DFT results

- Ca [P63/mmc]: LDA mean atomic volume 38.1 Å^3/atom [lab value: Ca (Fm-3m): volume 43.93 Å³/atom (298 K, diffraction)]
- zinc telluride (ZnTe), +0.8% (001) biaxial strain: PBEsol mean atomic volume 28.1 Å^3/atom [lab value: unstrained ZnTe (F-43m): volume 28.22 Å³/atom (diffraction)]
- Si6C5Ge [P3m1]: optB88-vdW mean atomic volume 12.7 Å^3/atom
- orthorhombic W3NbS8 [Pmm2, No. 25]: GFN1-xTB (tight binding) mean atomic volume 16.9 Å^3/atom